First-principles data

Formula; Symmetry; System; Functional; Remark; Result; expt.
SrMgPtGa₂; Imm2, No. 44; (100) facet, film thickness 4.4 Å; TM; doubtful; density of electronic states g(E) within roughly 0.2 eV on either side of the Fermi level 0.594 states/eV per atom; -
CaHSBr; P6₃mc, No. 186; (112̄0) facet, film thickness 10.8 Å; DFT (LDA); -; ionization energy 6.30 eV; -
In₂GaAl₂As₅; C2, No. 5; (100) facet, film thickness 18.5 Å; r2SCAN+rVV10; -; conduction band minimum below the vacuum level 3.60 eV; -
BaCaZn₂Ge₂; P3̄m1, No. 164; (112̄0) facet, film thickness 8.7 Å; DFT (r2SCAN); -; ionization energy 3.15 eV; -
InGa4As2Sb3; I-4m2; -; hybrid DFT (HSE06); -; "computed min. direct gap 0.445 eV; hole eff. mass (directional harmonic avg.) 0.073 m0"; -
orthorhombic perovskite MgTiO₃; -; -; BEEF-vdW; -; mean atomic volume 10.2 Å³/atom; MgTiO3 (R-3): volume = 10.25 Å³/atom (diffraction)
CdHgZn₂Te₄; Amm2, No. 38; -; DFT (PBEsol); -; "computed largest gap near EF 0.342 eV; computed HOMO-LUMO gap 0.342 eV"; -
NiB₄; R3̄m, No. 166; P_B defect (7-fold site), substituted fraction x = 1/52; hybrid DFT (HSE06); -; energy of substitution 1.93 eV; -
CoNiInSb; Pmma, No. 51; neutral In_Sb defect, 32-site supercell; PBEsol+DMFT; -; "largest persistent d-electron local moment in the paramagnet 0.580 Bohr magnetons; largest instantaneous d-electron local moment 1.481 Bohr magnetons"; -
Ca₂MnRh₃; R3̄m, No. 166; neutral Mn_Rh defect, 36-site supercell; HISS; -; "density of electronic states g(E) within roughly 0.4 eV on either side of the Fermi level 0.331 states/eV per atom; spin polarisation near the Fermi level 1.28 %; total spin moment per cell 4.525 Bohr magnetons; largest single-site spin moment (m_max) 4.302 Bohr magnetons"; -
Sr₅Ga₂; C2/c, No. 15; -; DFT (LDA); doubtful: it includes the strain energy of another functional's geometry; enthalpy of formation -0.27 eV per atom; -
TiTaCo5Pt; Pmm2; -; DFT (r2SCAN); -; density of electronic states g(E) within roughly 0.4 eV on either side of the Fermi level 0.810 states/eV per atom; -
Th₂Fe₁₇H₃; R3̄m, No. 166; -; DFT (PBEsol); -; "density of electronic states g(E) within roughly 0.4 eV on either side of the Fermi level 1.150 states/eV per atom; spin polarisation near the Fermi level -6.60 %; largest single-site spin moment (m_max) 2.382 Bohr magnetons"; -
Ti₅In₂Sb; I4/mmm, No. 139; neutral Sb_Ti defect (next to 4 In, 2 Sb and 6 Ti), 32-atom supercell, referenced to the pure elements; DFT (PBEsol); -; defect formation enthalpy ΔHf 0.93 eV; -
Pt₃Ga; I4/mcm, No. 140; (101) facet, film thickness 11.2 Å; DFT (r2SCAN); -; E_surf 1.63 J m-2; -
SrAl2Ge2O8; P-3; -; DFT (PBEsol); -; "second-order elastic constant C33 127.5 GPa; second-order elastic constant C44 28.36 GPa; ν (Hill average) 0.325; polycrystalline longitudinal elastic wave velocity vl 6.097 km s⁻¹; polycrystalline shear wave velocity 3.103 km s⁻¹; Debye temperature (elastic) 423.5 K"; -
Pt₂PdZn₄; I4/mmm, No. 139; Li_Zn defect, substituted fraction x = 1/16; optPBE-vdW; doubtful: it includes the strain energy of another functional's geometry; energy of substitution -0.45 eV; -
NiAg2Al5; R3m; Zn substituting for Ag (next to 6 Ag and 6 Al), 1 in 8; WC; -; density of electronic states g(E) within roughly 0.4 eV on either side of the Fermi level 0.426 states/eV per atom; -
FePt₃Ni₈; P2/m, No. 10; neutral Va_Ni defect (site 1 of 5), 24-atom supercell, referenced to the pure elements; PET-OMat-S (machine-learned potential); -; defect formation enthalpy ΔHf 1.44 eV; -
Sc₃Rh₄Cu; R3̄m, No. 166; (101̄0) facet, film thickness 6.4 Å; DFT (PBEsol); -; density of electronic states g(E) within roughly 0.2 eV on either side of the Fermi level 0.567 states/eV per atom; -
Ta₄V₉; R3̄m, No. 166; Cr_V defect (6-fold site), substituted fraction x = 1/36; vdW-DF2; -; energy of substitution -0.14 eV; -
Sc3In3Al2N8; P3m1; neutral Al interstitial, 32-atom cell; DFT (r2SCAN); -; largest displacement magnitude among host-lattice atoms 1.294 Å; -
BSi₂P; I4̄2d, No. 122; -; PBEsol+D3; -; enthalpy of formation -0.20 eV per atom; -
V₃MnGa₂C₂; P3m1, No. 156; -; DFT (PBEsol); -; "lattice parameter a 2.898 Å; unit cell dimension c 12.53 Å"; -
Sc5Ti3N8; R-3m; -; DFT (PBEsol); -; bulk elastic modulus 245 GPa; -
MnNiSTe; R3m; sheet, 3 layers; rVV10; doubtful; WF 4.85 eV; -
CsGaBr₄; Pnma, No. 62; (100) facet, film thickness 12.2 Å; hybrid DFT (HSE06); -; ionization energy 7.65 eV; -
TiP₂O₆F₂; P3̄m1, No. 164; -; rVV10; without LO-TO splitting; highest-frequency Γ mode without LO–TO splitting 1110 cm⁻¹; -
In₂Ga₂S₃Se₃; Cm, No. 8; neutral Sᵢ defect, 30-site supercell; r2SCAN+D3(BJ); -; largest displacement magnitude among host-lattice atoms 0.710 Å; -
HfZrAg; I4mm, No. 107; -; r2SCAN+D3(BJ)-ATM+SOC; -; "density of electronic states g(E) within roughly 0.2 eV on either side of the Fermi level 0.434 states/eV per atom; average Fermi velocity 4.521 10⁵ m/s"; -
Hf₄Pt₃Au; Pm, No. 6; Pd_Au defect, substituted fraction x = 1/4; AM05; -; density of electronic states g(E) within roughly 0.4 eV on either side of the Fermi level 0.670 states/eV per atom; -
2H-NbSe₂; -; Zr_Nb defect, substituted fraction x = 1/8; rVV10; doubtful: the cells may differ in a second way, such as a distortion that only some of them made, so their differences needn't come from the stated change; energy of substitution -0.80 eV; -